{"formula": "cubic BeF₂", "sg": "#225", "xc": "r²SCAN", "calculated band gap [eV]": 7.34}
{"formula": "cubic BN", "sg": "#216", "xc": "HSE", "calculated band gap [eV]": 5.95, "measured": "band gap = 6.5 eV (cubic)"}
{"formula": "half-Heusler LiPZn", "xc": "HSE06@PBE", "calculated band gap [eV]": 1.92, "measured": "band gap = 2.04 eV (half-Heusler)"}
{"formula": "LiPdAl2", "sg": "Fm-3m", "xc": "revTPSS", "calculated band gap [eV]": 0.00}
{"formula": "zinc-blende GaAs", "sg": "F-43m", "case": "at 2 GPa", "xc": "GW (G0W0 from PBE)", "calculated band gap [eV]": 1.23, "measured": "GaAs (zincblende, F-43m) at ambient pressure: band gap = 1.42 eV (300 K, spectroscopic ellipsometry)"}
{"formula": "AlB2-type NbB2", "sg": "P6/mmm", "case": "at 2 GPa", "xc": "r²SCAN", "calculated band gap [eV]": 0.00, "measured": "NbB2 (AlB2 type, P6/mmm) at ambient pressure: band gap = 0 eV (a metal, no gap)"}
{"formula": "cubic ordered Na₀.₂₅Li₁.₇₅Se", "sg": "#215", "xc": "HSE06@PBE", "calculated band gap [eV]": 3.87}
{"formula": "tetragonal AlCuTi₂", "sg": "#99", "xc": "GGA-PBEsol", "calculated band gap [eV]": 0.00}